Simulation summary

[MACE-MPA-0 (machine-learned potential)] MoSiC2 (P-4m2): minimum optical phonon frequency ω_min at the Γ point (imaginary modes negative) = 206.1 cm⁻¹
[r2SCAN] KBiHf2O6 (I-42m): average electron effective mass = 0.47 m_e
[PBE+D3(BJ)] KNaLi2Se2 (P4mm): second-order elastic constant C33 = 40.61 GPa, second-order elastic constant C44 = 12.79 GPa, Poisson's ratio (Voigt–Reuss–Hill average) = 0.272, longitudinal wave speed cL in a polycrystal = 4.145 km s⁻¹, transverse wave speed cT in a polycrystalline solid = 2.321 km s⁻¹, θD from elastic constants = 277.0 K
[r²SCAN+rVV10] Ga2NP (P3m1), ε_biax = -3% in the (0001) plane (remark: doubtful: it includes the strain energy of another functional's geometry): strain-induced change in total energy = 3.454 meV atom⁻¹
[PET-MAD-S 1.6+D3(BJ) (machine-learned potential)] CsAu3PCl (P3m1) (remark: doubtful: it relaxed to a cell whose proportions differ from the given one's by over 8%): volume per atom = 28.2 Å³ per atom
[PBEsol] Pb2ZrTiO6 (Amm2) (remark: doubtful): average electron effective mass = 0.46 m_e
[SevenNet-l3i5 (machine-learned potential)] HfZr2TiO8 (Amm2): volume per atom = 11.3 Å³ per atom
[rigid-ion Morse (force field)] CaZnO2 (P-4m2), under biaxial strain of +1.5% in the (001) plane, other dimensions fixed (remark: doubtful: it relaxed to a cell whose proportions differ from the given one's by over 8%; without LO-TO splitting): maximum zone-center phonon frequency (no LO-TO splitting) = 554 cm⁻¹
[PBEsol] ordered Hf0.75Zr0.25O2 (P1), applied [010]–[001] shear of +2.25%: average electron effective mass = 1.35 m_e
[LDA] FeCoPtNi (Pmmm), ε_biax = +2% in the (001) plane: N(E) within ~0.2 eV of EF = 0.832 states/eV per atom, spin polarization near EF = -43.15 %, largest local magnetic moment (spin contribution) = 2.811 Bohr magnetons
[AM05] GaSe, isolated sheet, in-plane strain: -1.2%, biaxial: minimum optical phonon frequency ω_min at the Γ point (imaginary modes negative) = 52.02 cm⁻¹
[PBEsol] alumotantite (AlTaO4), -1% [010] uniaxial strain: longest Ta bond length in the first coordination shell = 2.069 angstrom, average transverse strain = 0.295 %
[rigid-ion Morse (force field)] SrTiO3 (Pm-3m), at 20 GPa: volume per atom = 11.0 Å³ per atom; vs experimental value: SrTiO3 (Pm-3m) at ambient pressure: volume 11.85 Å³/atom (diffraction)
[RPBE] monoclinic Li2MnO3 (remark: not the ground state): net magnetic moment μ = 0.50 μ_B/atom
[HSE06] ScZnAlC2 (P-4m2): theoretical minimum vertical band gap = 1.464 eV
[PET-OMat-S (machine-learned potential)] ordered Ge0.25Si0.75O2 (P3), ε_biax = -1% in the (10-10) plane: strain-induced change in total energy = -5.148 meV atom⁻¹, ⟨σ∥⟩ (tension positive) = 1.045 GPa